DFT results

Formula, Symmetry, System, experiment, Functional, Result
B4 ZnO, -, shear strain of +5.4% between the [0001] and [112̄0] directions, -, rigid-ion Morse (force field), E(ε) − E(0) 4.569 meV/atom; shear stress σ_s 2.341 GPa
TlSbO₃, R3̄, -, -, DFT (PBEsol), hole effective mass (harmonic mean over directions) 2.212 mₑ
LiIn, Pm3̄m, -, -, MACE-MPA-0 (machine-learned potential), Hill-averaged shear modulus G_H 19.38 GPa; modulus of elasticity (Hill average) 47.17 GPa; single-crystal elastic constant C11 39.88 GPa; single-crystal elastic constant C12 21.71 GPa; single-crystal elastic constant C44 32.00 GPa; VRH Poisson's ratio 0.217
LaPd2Ge2, I4/mmm, +2.25% shear strain between [100] and [001], "unstrained LaPd2Ge2 (I4/mmm): band gap 0 eV (a metal, no gap)", r2SCAN meta-GGA, calculated band gap 0.00 eV
Al₃P₂As, C222₁, -, -, r2SCAN+D3(BJ), calculated band gap 1.85 eV
RbAuSe, Cmcm, under biaxial strain of +4.5% in the (001) plane, -, HSE06@PBE, calculated band gap 2.56 eV
quartz (SiO₂), P3₁21, under biaxial strain of +2% in the (0001) plane, -, PBE+D3(BJ), E(ε) − E(0) 2.481 meV/atom; average in-plane stress (tensile positive) 1.657 GPa
SrSc₂TiO₆, R32, -, -, DFT-LDA, electron effective mass m* 1.06 mₑ